Calculations on Li2HgO2 (space group I4/mmm) with DFT-r2SCAN yield a volume of 14.0 Å³/atom. Calculations on ZrNb5Ru4 (space group P2/m) (no spin) with DFT-r2SCAN yield a volume of 16.4 Å³/atom. Calculations on LiPH3Cl (space group P21/m) with r²SCAN+rVV10 yield a volume of 14.2 Å³/atom. Calculations on N2SeS2O2 (space group P21) with r²SCAN+D4 yield a volume of 17.6 Å³/atom. With r²SCAN+rVV10, we obtain for Bi2PtO2Br4 (space group C2/m) a volume of 22.9 Å³/atom. Calculations on KOH·2H2O (space group P4mm) with r²SCAN+rVV10 yield a volume of 8.7 Å³/atom. With DFT-r2SCAN, we obtain for Mn4WN5 (space group P21) a volume of 12.4 Å³/atom. With DFT-HSE06, we obtain for LiIrS2 (space group P-3m1) a volume of 15.8 Å³/atom. Calculations on La2AsTe (space group R-3m) with DFT-r2SCAN yield a volume of 31.9 Å³/atom. With DFT-r2SCAN, we obtain for KMgBi (space group P4/nmm) a volume of 33.6 Å³/atom. Calculations on Li2Hg3 (space group I213) with DFT-r2SCAN yield a volume of 21.4 Å³/atom. With r²SCAN+U+rVV10, we obtain for Sr3Fe2O5 (space group Immm) a volume of 14.4 Å³/atom. Calculations on Ag2CdI4 (space group I-42m) with r²SCAN+rVV10 yield a volume of 36.6 Å³/atom. Calculations on CsAg2As (space group P4/nmm) with r²SCAN+rVV10 yield a volume of 30.6 Å³/atom. As measured, Ca3GeN (Pm-3m) has a volume of 21.53 Å³/atom (diffraction). With DFT-r2SCAN, we obtain for antiperovskite Ca3GeN a volume of 22.0 Å³/atom. With r²SCAN+U, we obtain for Yb2Be2NiSi2O10 (space group P21/c) a volume of 10.0 Å³/atom. Calculations on CoPt2 (space group Immm) with DFT-r2SCAN yield a volume of 14.1 Å³/atom. With DFT-r2SCAN, we obtain for LaPtIn4 (space group Pmma) a volume of 24.2 Å³/atom. With r²SCAN+rVV10, we obtain for ordered CoI0.75Br2.25 (space group C2) (no spin) a volume of 25.6 Å³/atom. Calculations on CoWO4·H2O (space group P-1) with r²SCAN+U yield a volume of 11.8 Å³/atom. With DFT-r2SCAN, we obtain for Cr2MnN (space group C2221) a volume of 11.7 Å³/atom. In experiments on KMgSb (P4/nmm), the volume is 31.65 Å³/atom (diffraction). With DFT-HSE06, we obtain for KMgSb (space group P4/nmm) a volume of 32.0 Å³/atom. With DFT-r2SCAN, we obtain for PdPtBe2 (space group P4/mmm) a volume of 11.2 Å³/atom. With optB86b-vdW, we obtain for RhO(OH) (space group Pmn21) (no spin) a volume of 8.3 Å³/atom. Calculations on Th3InN (space group Pm-3m) with DFT-r2SCAN yield a volume of 25.2 Å³/atom. Calculations on Mn2RuO4 (space group P41) with DFT-r2SCAN yield a volume of 11.1 Å³/atom. With DFT-r2SCAN, we obtain for Li2BeTiO4 (space group I-4) a volume of 9.7 Å³/atom. Calculations on MnCoSb (space group P42/mmc) with DFT-r2SCAN yield a volume of 16.9 Å³/atom. When Li2Si2O5 (Ccc2) is measured, the volume is 11.23 Å³/atom (293 K, diffraction). With DFT-r2SCAN, we obtain for lithium disilicate (space group Ccc2) a volume of 11.3 Å³/atom. Calculations on LiNbO3-type PbZnO3 (space group R3c) with DFT-r2SCAN yield a volume of 12.2 Å³/atom. Measurements on CeCuSe2 (P21/c) find a volume of 22.62 Å³/atom (diffraction). With DFT-r2SCAN, we obtain for CeCuSe2 (space group P21/c) a volume of 22.8 Å³/atom. Calculations on ScIrF6 (space group Fm-3m) with DFT-r2SCAN yield a volume of 16.0 Å³/atom.